First-principles data

At the DFT (LDA) level, CaGeF4 (P4/nmm, #129) (remark: doubtful) shows a hole effective mass (harmonic mean over directions) of 4.445 m_0.
According to GW (G0W0 from PBE), Sn2LaKO6 (P4/mmm, #123) (+2% (110) biaxial strain) has a computed electronic band gap of 1.94 eV.
At the DFT-PBE level, ordered Cd0.5Hg0.5Te (P3m1, #156) shows an average volume per atom of 36.6 Å3/atom.
According to DFT-PBE, Pb2HfTiO6 (P4/mmm) (remark: without LO-TO splitting) has a highest phonon wavenumber at q = 0 (without LO–TO splitting) of 715 cm^-1.
According to PBE+U, MgZnSn2O6 (R3) (remark: doubtful) has a hole effective mass (harmonic mean over directions) of 2.535 m_0.
According to PET-MAD-S 1.6 (machine-learned potential), SnPb3 (P-4m2, #115) has an average volume per atom of 39.8 Å3/atom.
According to DFT-PBE, SnCdTl2Te4 (I-42m, #121) has an a-axis lattice constant of 8.690 angstrom, a lattice parameter c of 7.310 angstrom, a calculated density of 6.919 g/cm³, an avg. NN distance rNN of 3.034 angstrom, a shortest Tl–neighbor distance in the first coordination shell of 3.644 angstrom and a longest Tl–X distance (X = first-shell neighbor) of 3.716 angstrom. As measured, SnCdTl2Te4 (I-42m) has a = 8.425, c = 7.217 Å (175 K, diffraction).
At the DFT-PBEsol level, Tl2SeBr6 (Fm-3m, #225) (remark: without LO-TO splitting) shows a highest phonon wavenumber at q = 0 (without LO–TO splitting) of 224 cm^-1.
According to DFT-PBEsol, RuCo3Si8 (Cmmm) (at 10 GPa) has an average volume per atom of 12.5 Å3/atom.
According to DFT-PBEsol, a sheet of Bi2S3 (+1% biaxial strain in its plane) has an IP of 5.94 eV.
At the PW91 level, GeSi2O6 (C2, #5) (-1.6% axial strain in the [001] direction) shows a hole effective mass (harmonic mean over directions) of 3.056 m_0, a strain energy Es of 1.048 meV per atom and a uniaxial stress (tension positive) of -1.544 GPa.
At the revPBE level, a 2D slab of NbSe2 (using the MoSe2 cell parameters) shows a computed electronic band gap of 0.00 eV.
At the DFT-PBEsol level, ordered Hf0.5Zr0.25Ti0.25N (P2/m, #10) (+2% (001) biaxial strain, out-of-plane dimension fixed) shows an avg. NN distance rNN of 2.249 angstrom, a shortest Hf–neighbor distance in the first coordination shell of 2.241 angstrom and a longest Hf–X distance (X = first-shell neighbor) of 2.271 angstrom.
At the RPBE level, ReRu (Pm-3m) shows a net magnetic moment μ of 0.27 μ_B/atom.
At the DFT-PBEsol level, V2Nb3CN4 (Amm2, #38) shows an average volume per atom of 9.9 Å3/atom.
At the PET-OMat-S (machine-learned potential) level, IrMo2ZrSi4 (Pm, #6) shows an E_form of -0.41 eV/atom.